Calculated properties

Within HSE06+D3, SbAsTe₃ in P1, No. 1 is found to have a cell volume per atom of 30 Å³/atom.

Within r2SCAN meta-GGA, La2Pt in I4/mcm (no spin) is found to have a cell volume per atom of 30 Å³/atom.

Within HSE06 hybrid DFT, ferroelectric RDP (RDP) is found to have a cell volume per atom of 14 Å³/atom. In experiments on it, the volume is 13.04 Å³/atom (diffraction).

Within GGA-PBE, MgHfTa2O6 in P1 is found to have a cell volume per atom of 12 Å³/atom.

Fe2Co4NiGa3 in R-3m was studied in GGA-PBEsol, where its cell volume per atom equals 11 Å³/atom.

Within HSE06 hybrid DFT, lithium fluorosilicate (Li₂SiF₆) in P2₁2₁2, No. 18 is found to have a cell volume per atom of 10 Å³/atom.

Within GGA-PBE, cesium aluminate (CsAlO₂) in Cmce, No. 64 is found to have a cell volume per atom of 19 Å³/atom. Measurements on CsAlO2 (Fd-3m) find a volume of 16.60 Å³/atom (diffraction).

Within r2SCAN meta-GGA, CeNi5 in P6/mmm is found to have a cell volume per atom of 13 Å³/atom. As measured, it has a volume of 13.62 Å³/atom (diffraction).

Within r2SCAN+rVV10, KTlPb2S3 in C2/m is found to have a cell volume per atom of 31 Å³/atom.

Within r2SCAN+U, BeCr6GeO12 in R3c is found to have a cell volume per atom of 9 Å³/atom.

Bi₂PtRh₃Sb₂ in Pm, No. 6 (no spin) was studied in r2SCAN meta-GGA, where its cell volume per atom equals 21 Å³/atom.

Within r2SCAN+U, Cs2KCrF6 in Fm-3m is found to have a cell volume per atom of 18 Å³/atom. When it is measured, the volume is 18.25 Å³/atom (diffraction).

EuCaNH in P6₃mc, No. 186 was studied in BEEF-vdW, where its cell volume per atom equals 17 Å³/atom.

Within r2SCAN+U, Cu3CrF12 in R-3 is found to have a cell volume per atom of 12 Å³/atom.

Within r2SCAN+rVV10, Sn₃CaI₈ in R-3m, No. 166 is found to have a cell volume per atom of 41 Å³/atom.

Mn₃Li₂F₈ in P-1, No. 2 was studied in r2SCAN+U, where its cell volume per atom equals 12 Å³/atom.